First-principles data

LAK gives Y3Ni2Ag3 in P-62m, hexagonal (+2% biaxial strain in the (0001) plane) (remark: doubtful: the average over energy may be far from the value at the Fermi level itself, and can even change the other way) a density of states within about 0.2 eV of the Fermi level of 0.727 states/eV per atom.
r²SCAN predicts that TiPt5P in P4/mmm, tetragonal (+3% biaxial strain in the (001) plane, other dimensions held) has a density of states within about 0.2 eV of the Fermi level of 0.640 states/eV per atom and a mean in-plane stress, positive in tension of 13.29 GPa.
HSE gives Pu2Rh2In in P4/mbm, tetragonal (+0.8% uniaxial strain along [100]) a density of states within about 0.2 eV of the Fermi level of 0.448 states/eV per atom, a spin polarisation near the Fermi level of 19.84 % and a largest spin moment on one atom of 4.691 μB.
optB88-vdW gives Ba2CoPtN in P4/mmm, tetragonal (at 4 GPa) a net magnetic moment of 0.00 μB per atom.
SevenNet-0 (machine-learned potential) predicts that ScRu2GeSi in I4mm, tetragonal (remark: without LO-TO splitting) has a highest zone-center phonon frequency of 359 cm⁻¹.
PET-OMAD-S (machine-learned potential) gives Ca2Ir4ZnPb3 in P-4m2, tetragonal a formation energy of -0.02 eV per atom.
r²SCAN gives InGeP in P63mc (-1.5% biaxial strain in the (11-20) plane) a density of states within about 0.2 eV of the Fermi level of 0.392 states/eV per atom.
HSE06+D3(BJ) gives ordered HgGaS1.5Se0.5 in R3m, rhombohedral (remark: doubtful: it includes the strain energy of another functional's geometry) a formation energy of -0.31 eV per atom.
rMS-RPBEl predicts that Pd3Pt2Ni3 in R3m, rhombohedral (spins alternating (11-20) planes) has a calculated band gap of 0.00 eV.
BLYP gives rhombohedral In2O3 a mean electron effective mass of 0.16 electron masses. When In2O3 (Ia-3) is measured, the electron mass is 0.3 m_e (crystalline).
WC gives ZnGa3 in P4/mmm, tetragonal (+1.5% uniaxial strain along [110]) a density of states within about 0.2 eV of the Fermi level of 0.403 states/eV per atom and a mean Fermi velocity of 11.68 10⁵ m/s.
GGA-PBEsol predicts that Sc2PSe in Pmmn (on the lattice of Sc2AsSe) has a bulk modulus of 79 GPa.
WC predicts that BaLiBi in P6_3/mmc, hexagonal has a formation energy of -0.95 eV per atom.
PET-OMat-S (machine-learned potential) gives ZrSnPt2S8 in C2/m, monoclinic a bulk modulus of 39 GPa.
TASK gives AsF3 in Ama2, orthorhombic a calculated band gap of 7.09 eV.
GGA-PBEsol predicts that InAlP2 in P-4m2 (+1% uniaxial strain along [001]) has a volume of 22.8 Å³ per atom.
HSE06+D3 predicts that C6I6 in P21/c (-2.25% biaxial strain in the (001) plane) has a calculated band gap of 2.02 eV.
rev-vdW-DF2 gives PbBr2 in R-3m a volume of 35.4 Å³ per atom. Experimentally, PbBr2 (Pnma) has a volume of 30.34 Å³/atom (diffraction).
MGGAC gives MnAl2Ga in P6_3/mmc, hexagonal (spins up-down-up-down) a net magnetic moment of 0.00 μB per atom.
SevenNet-0 (machine-learned potential) predicts that Ge2Si in P-62m, hexagonal has a volume of 18.3 Å³ per atom.
TPSS predicts that FeB in Cmcm, orthorhombic (+0.5% uniaxial strain along [010]) (remark: doubtful) has a volume of 7.9 Å³ per atom. Experimentally, unstrained FeB (Pnma) has a volume of 8.23 Å³/atom (300 K, diffraction).
HSE gives PbTl2Se2O8 in R-3m, rhombohedral an elastic constant C33 of 24.93 GPa, an elastic constant C44 of 7.50 GPa, a Poisson's ratio (Hill average) of 0.350, a longitudinal speed of sound in a polycrystal of 2.144 km/s, a transverse speed of sound in a polycrystal of 1.029 km/s and an elastic Debye temperature of 133.1 K.
SOGGA gives stannite Cu2CdGeSe4 in I-42m (-1.2% uniaxial strain along [110]) a volume of 22.3 Å³ per atom.
WC predicts that FeAu7 in Fm-3m, cubic has a density of states within about 0.2 eV of the Fermi level of 0.976 states/eV per atom, a spin polarisation near the Fermi level of -66.67 % and a largest spin moment on one atom of 3.082 μB.